Computed values

crystal & symmetry & theory & result & measured \\
\hline
lithium chloride LiCl₂ & P1̄ & HSE06 hybrid DFT & calculated least direct gap 4.15 eV; calculated band gap with spin-orbit coupling 4.15 eV & - \\
Ba4Si3Br2 & P21/c & HSE06 hybrid DFT & calculated least direct gap 0.74 eV; calculated band gap with spin-orbit coupling 0.70 eV & - \\
lutetium cobalt hydride LuCoH₃ & Cmcm & r2SCAN meta-GGA & calculated least direct gap 0.64 eV & - \\
rubidium thallium cadmium fluoride Rb₂Tl₂CdF₆ & C2/m & r2SCAN meta-GGA & calculated least direct gap 4.11 eV; calculated band gap with spin-orbit coupling 3.98 eV & - \\
MnSn2F6 & C2/c & HSE06 hybrid DFT & calculated least direct gap 4.21 eV; calculated band gap with spin-orbit coupling 4.10 eV & - \\
mercury vanadium bromide Hg₂V₃Br₈ & C2/m & HSE06 hybrid DFT & calculated least direct gap 0.27 eV & - \\
triclinic BiNbO₄ & - & GW (G₀W₀@r2SCAN) & calculated least direct gap 4.17 eV; quasiparticle weight at valence top 0.76; quasiparticle weight at conduction bottom 0.78; calculated band gap with spin-orbit coupling 4.04 eV; calculated least direct gap with spin-orbit coupling 4.04 eV & optical gap 3.36 eV (at an unstated temperature, by diffuse reflectance, on a polycrystal), band gap 3.36 eV (powder, diffuse reflectance) \\
CdGa2I2Br2 & C2/m & r2SCAN+rVV10 & calculated least direct gap 2.42 eV; calculated band gap with spin-orbit coupling 2.07 eV & - \\